PET-OMAD-S (machine-learned potential) run on ordered ScVAl0.5Ga0.5As (P21), 2/2 superlattice finished: formation energy from the elements = -0.50 eV per atom
PET-OMat-S (machine-learned potential) run on BaSrHfZrO6 (P4/mmm), 2 + 2 superlattice finished: atomic volume = 14.7 Å³/atom
DFT (LDA) run on Zr3CN (R3m) finished: length of lattice vector a = 3.265 angstrom, unit-cell parameter c = 23.43 angstrom, mass density = 6.901 g/cc, average nearest-neighbor distance = 2.246 angstrom, Zr–neighbour distance averaged over the 3 closest atoms = 2.257 angstrom
vdW-DF-C09 run on PtO2, free-standing 2D crystal, bilayer, parallel stacking, O above subsurface O finished: calculated bandgap = 1.46 eV
HSE06@PBE run on BeBrCl (Ima2), 1 + 1 superlattice finished: calculated bandgap = 7.01 eV
AM05 run on TaWMo4 (Cmmm), 1 + 1 superlattice finished: mean density of states in a window of roughly ±0.4 eV centred on EF = 0.534 states/eV per atom
vdW-DF-cx run on InBN2 (P3m1) finished: orientationally averaged effective hole mass (harmonic average) = 0.366 m0
DFT-PBE run on InGaAl2N4 (Pm), 2 + 2 superlattice finished: orientationally averaged effective hole mass (harmonic average) = 0.754 m0
r²SCAN+D3(BJ) run on NbWS2Se2 (Pm) finished: mean density of states in a window of roughly ±0.4 eV centred on EF = 0.406 states/eV per atom
AM05 run on MoNi3 (Pmmn) finished: formation energy from the elements = -0.13 eV per atom
PBE+D3(BJ) run on GaS, free-standing 2D crystal finished: formation energy from the elements = -0.68 eV per atom
LDA (VWN) run on Ir finished: calculated bandgap = 0.00 eV [experiment: band gap = 0 eV (a metal, no gap)]
DFT-HSE06 run on GaSe, free-standing 2D crystal, bilayer, one layer rotated by 180°, Se at the hollow site finished: ionization potential = 5.88 eV
DFT-PBE run on Pb2FeSe2Te (P3m1) finished: calculated bandgap = 0.00 eV
DFT-PBEsol run on ordered In0.5Al0.25Ga0.25As (Pm), 1/1 superlattice finished: mass density = 5.137 g/cc, average nearest-neighbor distance = 2.496 angstrom, length of lattice vector a = 6.815 angstrom, unit-cell edge length b = 4.137 angstrom, unit-cell parameter c = 7.177 angstrom, ∠(a, c) of the conventional cell = 90.02 deg
HSE06@PBE run on ZrAsBr, sheet (remark: doubtful) finished: ionization potential = 5.53 eV
PET-MAD-S 1.6 (machine-learned potential) run on CuAuAgIn (P4/mmm), 2/2 superlattice finished: atomic volume = 16.9 Å³/atom
DFT-PBEsol run on AlGaCO (R3m), 4/4 superlattice finished: mean density of states in a window of roughly ±0.4 eV centred on EF = 0.099 states/eV per atom
DFT-PBEsol run on ZrSeTe, sheet finished: mean density of states in a window of roughly ±0.2 eV centred on EF = 0.272 states/eV per atom
DFT-PBE run on Zr2CoP (P21/m) finished: atomic volume = 16.7 Å³/atom
DFT (LDA) run on CoNiSi2Ge2 (R3m), 4/4 superlattice finished: mean density of states in a window of roughly ±0.4 eV centred on EF = 0.262 states/eV per atom
HSE06@PBE run on ordered GaSe0.5S0.5, free-standing 2D crystal, bilayer, 180° twist, S on top of Ga finished: calculated smallest valence-to-conduction band gap at the same k-point = 2.595 eV
PET-MAD-S 1.6+D3(BJ) (machine-learned potential) run on ordered Ba0.5Sr0.5TiO3 (Pmma), 2/2 superlattice finished: atomic volume = 12.2 Å³/atom
DFT-PBE run on Ga2PSb (R3m) finished: calculated bandgap = 0.00 eV
DFT-PBEsol run on ordered PdSi0.5Ge0.5 (P21/c), 2/2 superlattice finished: formation energy from the elements = -0.56 eV per atom
SevenNet-0 (machine-learned potential) run on Li2AgAuPd2O4 (Pmm2), 1 + 1 superlattice finished: atomic volume = 12.7 Å³/atom
DFT-PBE run on half-Heusler TiNiSi finished: formation energy from the elements = -0.75 eV per atom
HSE06@PBE run on CdInAlS4, free-standing 2D crystal, parallel-stacked bilayer, S on top of S finished: calculated smallest valence-to-conduction band gap at the same k-point = 1.876 eV
rSCAN run on Bi2Te3, free-standing 2D crystal, double layer, interlayer rotation 180°, Te–Te eclipsed across the interface finished: electron affinity χ = 4.28 eV
PET-OMat-S (machine-learned potential) run on NbMoNi6 (Pmm2), 1/1 superlattice finished: atomic volume = 12.1 Å³/atom
PBE+D3(BJ) run on MoSTe, sheet, two layers, parallel, S over Te finished: length of lattice vector a = 3.318 angstrom, average nearest-neighbor distance = 2.515 angstrom, vertical distance between the top and bottom atoms = 10.45 angstrom, interlayer separation d (center to center) = 7.061 angstrom
DFT-r2SCAN run on ordered Al0.5Ga0.5B2N3 (Pm), 1/1 superlattice finished: mass density = 4.119 g/cc, average nearest-neighbor distance = 1.593 angstrom, length of lattice vector a = 4.780 angstrom, unit-cell edge length b = 2.765 angstrom, unit-cell parameter c = 6.831 angstrom, ∠(a, c) of the conventional cell = 90.06 deg